Simulation summary

Q: What does PBEsol give for AlNb2SiAs2 [P-4m2]?
A: The bulk modulus K is 155 GPa.

Q: What does r2SCAN give for CaGeN2 [P212121]?
A: The E_form is -0.79 eV/atom.

Q: What does r2SCAN give for RuTc3Y2 [P63/mmc]?
A: The V/N is 18.1 A^3/atom.

Task: estimate the r2SCAN result for the (201) surface of TaSc3N4 [Cmmm].
Answer: WF 2.12 eV

Q: What does r2SCAN give for Ti4B4CN [R-3m]?
A: The ρ(300 K) is 18.0 uOhm cm.

Q: What does r2SCAN give for SrZnGaSi5As2 [P3m1]?
A: The total magnetic moment per atom is 0.00 μB/atom.

Task: estimate the r2SCAN result for Ga2PSe [P3m1].
Answer: high-frequency dielectric constant ε∞ (r2SCAN) 8.40

Task: estimate the PBEsol result for Si2C5 [Pna21].
Answer: calculated minimum direct energy gap 1.21 eV

Task: estimate the r2SCAN result for SrRu2As2 [I4/mmm].
Answer: modulus of elasticity in shear 43 GPa and E-modulus 110 GPa

Q: What does r2SCAN give for YHfOF5 [Pmc21]?
A: The modulus of elasticity in shear is 57 GPa and the E-modulus is 145 GPa.

Task: estimate the HSE06 result for V2Ga2PtTe7 [P3m1].
Answer: calculated bandgap energy 0.63 eV

Task: estimate the r2SCAN+rVV10 result for Ni2In-type SrF2.
Answer: V/N 13.7 A^3/atom
When SrF2 (Fm-3m) is measured, the volume is 16.26 Å³/atom (diffraction).